Simulation summary

Measurements on unstrained InS (orthorhombic, Pnnm) find a smallest direct gap of 2.58 eV (single crystal, 10 K, optical absorption). When InS (Pnnm) (-3% uniaxial strain along [100]) is calculated with DD-RSH-CAM, the theoretical minimum vertical band gap is 2.640 eV.